Calculated properties

r²SCAN+rVV10 predicts that Ba2PbTiO6 in Fm-3m has an isotropic Poisson ratio (VRH) of 0.252, a longitudinal sound velocity v_l (polycrystalline) of 6.133 km s⁻¹, a transverse elastic wave velocity in the polycrystal of 3.531 km s⁻¹ and a Debye temperature derived from elastic moduli of 484.5 K.
SevenNet-0 (machine-learned potential) predicts that Mg2ZrSiO6 in R3 has a V/N of 10.4 Å³/atom.
PBEsol gives AlSb in F-43m an isotropic shear modulus μ (Hill approximation) of 29.06 GPa, a Young's modulus E in the Hill approximation of 73.98 GPa, a stiffness matrix element C11 of 81.13 GPa, a stiffness matrix element C12 of 40.81 GPa and a stiffness matrix element C44 of 37.13 GPa. When it is measured, the shear modulus is 32.5 GPa (isotropic average), the Young's modulus is 79.4 GPa (zincblende, isotropic polycrystal average), the C11 is 89.39 GPa (sphalerite, 300 K, ultrasonic wave propagation), the C12 is 43.4 GPa (single crystal, 300 K) and the C44 is 40.76 GPa (single crystal, 298 K).
r2SCAN predicts that ZrTa3Nb4N8 in P3m1 (-1% biaxial strain in the (0001) plane) has an average DOS within approximately ±0.4 eV of the Fermi level of 0.211 states/eV per atom, a strain energy of 5.046 meV/atom and an average in-plane normal stress (+ tensile, − compressive) of -7.866 GPa.
PET-OMat-S (machine-learned potential) gives WIrO6 in P4/mmm (-2.4% uniaxial strain along [001]) a V/N of 13.7 Å³/atom.
MACE-MPA-0 (machine-learned potential) predicts that Sn3CGe2 in I-4m2 (+2.25% biaxial strain in the (001) plane) has a strain energy of 6.378 meV/atom and an average in-plane normal stress (+ tensile, − compressive) of 1.827 GPa.
PBE gives Cd2MnO4 in Fmmm a calculated bandgap of 0.00 eV.
PBEsol gives GeSi3O8 in P-4 (+0.8% biaxial strain in the (001) plane) an electron effective mass of 0.60 mₑ.
PW91 gives Cd4PTe2Br in Pmm2 (+0.8% uniaxial strain along [100]) a hole effective mass (harmonic mean over directions) of 0.348 mₑ, a strain energy of 0.255 meV/atom and a uniaxial stress (tension positive) of 0.306 GPa.
LDA gives Fe4Co3Pd in Im-3m (+3% uniaxial strain along [111]) a total magnetic moment per atom of 2.03 μB per atom.
PBE gives Zn2SSe in P-4m2 (+2% biaxial strain in the (001) plane) (remark: without LO-TO splitting) a highest Γ-point phonon frequency of 261 cm⁻¹.
PBEsol predicts that rock-salt RbI has a calculated min. direct gap of 3.991 eV. In the lab, it shows a band gap of 6.1 eV (rocksalt).
PBE predicts that In2AlP3 in P3m1 has a V/N of 24.4 Å³/atom.
r2SCAN gives ScGaN2 in P2/m a hole effective mass (harmonic mean over directions) of 0.548 mₑ.
PBE gives hcp V a V/N of 13.9 Å³/atom. Measurements on V (Im-3m) find a volume of 13.83 Å³/atom (298 K, diffraction).
LDA predicts that GeSb2Te4 in I-4m2 has a V/N of 30.5 Å³/atom.
PBE gives Li2BiSbO4 in Pmma a V/N of 13.7 Å³/atom.
PBE predicts that ZrRu3C in Pm-3m has a lowest optical-branch frequency at the BZ center (negative for an imaginary mode) of 156.7 cm⁻¹.
r2SCAN predicts that HfTiSn2S8 in C2/m has an a-axis length of 12.48 Å, a b of 7.338 Å, a c-axis lattice parameter of 7.140 Å, a crystal density of 4.388 g/cm³, an average distance from each atom to its closest neighbor of 2.498 Å and an angle β between the conventional lattice vectors a and c of 123.5 deg.
PBE predicts that Ta3Nb3Si4 in Amm2 (-1.6% biaxial strain in the (001) plane) has an a-axis length of 3.464 Å, a b of 9.377 Å, a c-axis lattice parameter of 9.632 Å, a crystal density of 9.913 g/cm³, an average distance from each atom to its closest neighbor of 2.533 Å and a shortest Ta nearest-neighbour distance of 2.567 Å.
RPBE gives LaScO3 in P3m1 (remark: doubtful: it includes the strain energy of another functional's geometry) a ΔE_f of -3.13 eV per atom.
vdW-DF-cx predicts that Mo2SSe2Te in P21/m (+1.2% biaxial strain in the (001) plane) has a hole effective mass (harmonic mean over directions) of 1.012 mₑ.
SevenNet-0 (machine-learned potential) predicts that MoP in P-6m2 (-2.4% uniaxial strain along [0001]) has a V/N of 14.6 Å³/atom. Experiment gives unstrained MoP (P-6m2) a volume of 14.35 Å³/atom (diffraction).
r²SCAN+rVV10 predicts that a sheet of CrBr3 (+1% biaxial strain in its plane) has a max. atomic spin moment m_s of 3.017 Bohr magnetons.
PBE gives PtNiAl2 in P21 (+1.6% biaxial strain in the (010) plane) (remark: doubtful) an average DOS within approximately ±0.2 eV of the Fermi level of 0.230 states/eV per atom.
SevenNet-0 (machine-learned potential) gives Cs2LuTa2O8 in P4/mmm (remark: without LO-TO splitting) a highest Γ-point phonon frequency of 851 cm⁻¹.
mBJ gives Ga2Al2SnO8 in C2/m (+2% uniaxial strain along [001]) a calculated bandgap of 4.33 eV.
Tersoff (force field) predicts that SiGe in R-3m (-0.5% biaxial strain in the (0001) plane) has a strain energy of 0.674 meV/atom and an average in-plane normal stress (+ tensile, − compressive) of -1.021 GPa.
PBEsol gives β-Ti an average DOS within approximately ±0.2 eV of the Fermi level of 2.167 states/eV per atom and a mean Fermi velocity ⟨v_F⟩ of 3.133 10⁵ m/s.
r2SCAN gives Ag2Cu3 in R-3m (remark: doubtful: it includes the strain energy of another functional's geometry) a ΔE_f of 0.12 eV per atom.
PBEsol predicts that HfTiGe2Si2 in F222 (+1.6% biaxial strain in the (010) plane) has an average DOS within approximately ±0.2 eV of the Fermi level of 0.355 states/eV per atom, a strain energy of 9.537 meV/atom and an average in-plane normal stress (+ tensile, − compressive) of 5.878 GPa.
SevenNet-0 (machine-learned potential) predicts that TiNbCo2 in Pmm2 has a V/N of 13.9 Å³/atom.